SnGe$_{4}$O$_{9}$(20-1) surface (C2); r²SCAN; γ$_{surf}$: 1.09 J/m2
ScGeSi (Cmcm); r²SCAN+rVV10; formation energy: -0.58 eV atom⁻¹
La$_{8}$RuV$_{7}$O$_{32}$ (P1); HSE; mass density: 5.16 g/cm³; decomposition energy (negative if stable): 41 meV per atom
V$_{12}$Al$_{3}$C$_{8}$ (P6$_{3}$/mcm); r²SCAN; mass density: 5.28 g/cm³; decomposition energy (negative if stable): -12 meV per atom; E$_{coh}$: 6.19 eV atom⁻¹; DOS at E$_{F}$: 0.45 per eV per atom
monoclinic lanthanum orthotantalate; r²SCAN+rVV10; atomic volume: 13.5 Å³/atom; vs lab value: volume 13.63 Å³/atom (diffraction)
Ba$_{2}$TeBr$_{2}$ (Pnma); a fit to the RPA's screening (on r²SCAN's bands); screening parameter μ: 1.16 Å⁻¹
K$_{2}$NaBP$_{2}$ (C2/m), start: r²SCAN; G₀W₀@r²SCAN; smallest direct quasiparticle gap from G0W0 on top of r2SCAN: 3.28 eV; smallest vertical gap minus band gap by single-shot GW on r2SCAN orbitals: 0.09 eV
NaNbN$_{2}$ (R-3m); DD-r²SCANH with spin-orbit coupling; computed bandgap: 1.92 eV
beta-tin(II) tetraborate; r²SCAN; total magnetic moment per atom: 0.00 Bohr magnetons per atom
InSb2Se3 (C2/m); r²SCAN+rVV10; formation energy: -0.27 eV atom⁻¹
ScAu$_{4}$ (I4/m), H interstitial; r²SCAN; change in total magnetization of the cell upon insertion of one H atom: 0.00 μB
pseudowollastonite-type SrGeO3 (C2/c); HSE; computed bandgap: 5.32 eV; vs lab value: band gap 5.2 eV (optical transmission)
SrMg11Zn12Se24 (Pm); HSEsol; atomic volume: 24.5 Å³/atom
UFe2Ge2 (I4/mmm); r²SCAN; maximum local magnetic moment: 2.78 μB; saturation magnetization: 0.34 T; spin polarization ratio at the Fermi energy (absolute value): 44 %; magnetic energy difference ΔE = E$_{other}$ − E$_{FM}$ (lowest-energy other order): -29 meV per magnetic atom
Ti24Al6BC18 (P-62m), no spin; r²SCAN; formation energy: -0.87 eV atom⁻¹
CaTm$_{2}$Te$_{4}$ (P2/m); r²SCAN+rVV10; shear modulus μ: 26 GPa; modulus of elasticity in tension: 63 GPa
Ag$_{8}$Hf$_{3}$Sn(PO$_{4}$)$_{8}$ (P-1); r²SCANh; formation energy: -2.17 eV atom⁻¹
Ag$_{2}$BeSnTe$_{4}$ (I-42m), S interstitial; r²SCAN+rVV10; single-atom sulfur binding energy in the host: -0.46 eV; ΔV on adding one S atom: 22.3 Å3; change in total magnetization of the cell upon insertion of one S atom: 0.00 μB
FeCo$_{3}$Ni$_{3}$(0001) surface (P6$_{3}$/m); r²SCAN; r2SCAN-calculated fluorine adsorption energy ΔE_F: -0.78 eV
Hf$_{15}$VO$_{32}$(01-2) surface (P1); r²SCAN; γ$_{surf}$: 1.38 J/m2
Na$_{4}$NpO$_{5}$ (I4/m); r²SCAN+U; mass density: 5.28 g/cm³; decomposition energy (negative if stable): -56 meV per atom
zinc tetracyanidoborate (P-3m1); HSE; computed bandgap: 7.33 eV
Ta$_{6}$MoFe (Pm-3); r²SCAN; bulk modulus K: 204 GPa
Mg$_{2}$Zr$_{2}$Ti (I4/mmm); r²SCAN; mass density: 4.26 g/cm³; decomposition energy (negative if stable): 6 meV per atom; E$_{coh}$: 3.91 eV atom⁻¹; DOS at E$_{F}$: 0.59 per eV per atom